Calculated properties

crystal & space group & case & functional & result & lab value \\
\hline
Mg2CdZnO4 & C2/m & - & DFT-PBEsol & crystallographic density Dx 5.741 g/cm3; mean NN distance 2.149 Å; unit cell dimension a 10.72 Å; unit cell dimension b 6.205 Å; lattice parameter c 7.575 Å; conventional unit-cell parameter β 90.16 ° & - \\
WNb3Se7Te & P3m1, trigonal & (0001) biaxial strain, ε = +1.5% & r²SCAN+D3(BJ) & perpendicular strain ε⊥ along the (0001) normal -0.501 % & - \\
YFeB4 & Pbam, orthorhombic & - & DFT-PBE & unit cell dimension a 5.888 Å; unit cell dimension b 11.39 Å; lattice parameter c 3.375 Å & a = 5.9, b = 11.41, c = 3.412 Å (polycrystal, powder X-ray diffraction, on the paper's own axes) \\
θ-Al2O3 & C2/m & -1.2% uniaxial strain along [001] & rigid-ion Morse (force field) & mean atomic volume 8.9 Å³/atom & unstrained Al2O3 (C2/m): volume = 9.37 Å³/atom (diffraction) \\
HfZrVO6 & P3m1, trigonal & - & r²SCAN+rVV10 & density of states N(E) averaged over approximately EF ± 0.2 eV 0.312 states/eV per atom; spin polarization near the Fermi level 100 %; highest spin magnetic moment among all atomic sites 1.139 μB & - \\
β-InSe & P63/mmc & -3% biaxial strain in the (0001) plane & DFT (LDA) & mean atomic volume 26.9 Å³/atom & - \\
B31 NiSi & - & P = 2 GPa & DFT-r2SCAN & unit cell dimension a 5.108 Å; unit cell dimension b 3.326 Å; lattice parameter c 5.540 Å; crystallographic density Dx 6.124 g/cm3; mean NN distance 2.258 Å; shortest Si–neighbor distance in the first coordination shell 2.258 Å & NiSi (B31 (MnP type), Pnma) at ambient pressure: density = 5.86 g/cm³; NiSi (Pnma): a = 5.15, b = 3.35, c = 5.6 Å (powder, X-ray diffraction, on the paper's own axes) \\
SnWS2Se2 & P2/m, monoclinic & P = 4 GPa & rev-vdW-DF2 & unit cell dimension a 5.396 Å; unit cell dimension b 3.420 Å; lattice parameter c 6.728 Å; crystallographic density Dx 7.034 g/cm3; mean NN distance 2.489 Å; shortest S–neighbor distance in the first coordination shell 2.428 Å & - \\